Computed values

GGA-PBE run on FeCoNi intermetallic, (100)-cut slab, t_film ≈ 12 Å, surface ∥ parent {0001}_hex finished: density of states within about 0.2 eV of the Fermi level = 1.198 states/eV per atom, spin polarisation near the Fermi level = -22.40 %, largest spin moment on one atom = 2.111 μB
r²SCAN run on rhombohedral GST-124(10-11) surface, film thickness 3.7 Å (remark: doubtful) finished: density of states within about 0.2 eV of the Fermi level = 0.473 states/eV per atom
GGA-PBEsol run on YHg (Pm-3m), (110) surface, 15.6 Å film finished: density of states within about 0.2 eV of the Fermi level = 1.165 states/eV per atom
revPBE run on tetragonal niobium titanium oxide NbTiO4(100) surface (No. 119), film thickness 5.9 Å finished: density of states within about 0.2 eV of the Fermi level = 0.339 states/eV per atom, spin polarisation near the Fermi level = 25.38 %, largest spin moment on one atom = 0.266 μB
GGA-PBE run on AuCuSn2 (P-3m1), (10-10) surface, 14.9 Å film finished: density of states within about 0.2 eV of the Fermi level = 0.419 states/eV per atom
GGA-PBEsol run on orthorhombic lanthanum manganese silicide LaMnSi2 (No. 63) finished: density of states within about 0.2 eV of the Fermi level = 0.444 states/eV per atom, spin polarisation near the Fermi level = -20.53 %, largest spin moment on one atom = 1.760 μB; vs experimental value: ordered moment 2.07 μB (for Mn, 2 K, neutron powder diffraction)
GGA-PBE run on monoclinic In3Sn2 intermetallic (No. 12) finished: density of states within about 0.2 eV of the Fermi level = 0.488 states/eV per atom
GGA-PBEsol run on K2NiF4-type CrSr2O4(001) surface, film thickness 6.4 Å finished: density of states within about 0.2 eV of the Fermi level = 0.450 states/eV per atom, spin polarisation near the Fermi level = 96.85 %, largest spin moment on one atom = 1.759 μB
LDA run on titanium disilicide, (001)-cut slab, t ≈ 9 Å, outermost Ti atoms replaced with Zr finished: density of states within about 0.2 eV of the Fermi level = 0.619 states/eV per atom
GGA-PBEsol run on TaSi3C2Ge2 (P3m1) finished: density of states within about 0.2 eV of the Fermi level = 0.426 states/eV per atom
vdW-DF-C09 run on monoclinic VZrS2Se2 (No. 6), 2D sheet, thickness of 2 layers finished: density of states within about 0.2 eV of the Fermi level = 0.518 states/eV per atom, spin polarisation near the Fermi level = 78.39 %, largest spin moment on one atom = 1.186 μB
LDA run on CaBe2Ge2 (P4/nmm), (100) surface, 12.1 Å film finished: density of states within about 0.2 eV of the Fermi level = 0.220 states/eV per atom
r²SCAN run on δ′-dititanium nitride finished: density of states within about 0.2 eV of the Fermi level = 0.413 states/eV per atom
PBE+D3(BJ) run on CuTe (Fm-3m), (110) surface, 5.7 Å film finished: density of states within about 0.2 eV of the Fermi level = 0.761 states/eV per atom
GGA-PBEsol run on rutile vanadium(IV) oxide finished: density of states within about 0.2 eV of the Fermi level = 0.506 states/eV per atom, spin polarisation near the Fermi level = 82.94 %, largest spin moment on one atom = 1.016 μB
r²SCAN run on rhombohedral GeSb2Se2Te2(10-11) surface (No. 166), film thickness 3.5 Å (remark: doubtful) finished: density of states within about 0.2 eV of the Fermi level = 0.407 states/eV per atom
GGA-PBEsol run on fluorite-type CuAl2(110) surface, film thickness 4.0 Å (remark: doubtful: the k-mesh, or the interpolation on it, may be too coarse) finished: density of states within about 0.2 eV of the Fermi level = 0.417 states/eV per atom
GGA-PBEsol run on orthorhombic Pt2GeSi (No. 51) finished: density of states within about 0.2 eV of the Fermi level = 0.165 states/eV per atom
GGA-PBEsol run on SnBi intermetallic, (100)-cut slab, t ≈ 9 Å, outermost Sn atoms replaced with Pb (remark: doubtful) finished: density of states within about 0.2 eV of the Fermi level = 0.474 states/eV per atom
GGA-PBE run on rhombohedral indium gallium telluride InGaTe2(11-20) surface (No. 166), film thickness 8.5 Å finished: density of states within about 0.2 eV of the Fermi level = 0.405 states/eV per atom
r²SCAN run on tetragonal zirconium nitride Zr2N (No. 136) finished: density of states within about 0.2 eV of the Fermi level = 0.446 states/eV per atom
LDA run on CaBi2 (Cmcm), (001) surface, 11.3 Å film finished: density of states within about 0.2 eV of the Fermi level = 0.686 states/eV per atom
GGA-PBEsol run on Li2ScAg2 (C2/m), (110) surface, 10.4 Å film finished: density of states within about 0.2 eV of the Fermi level = 0.560 states/eV per atom
GGA-PBEsol run on L10 FeNi(110) surface, film thickness 7.0 Å finished: density of states within about 0.2 eV of the Fermi level = 1.067 states/eV per atom, largest spin moment on one atom = 2.883 μB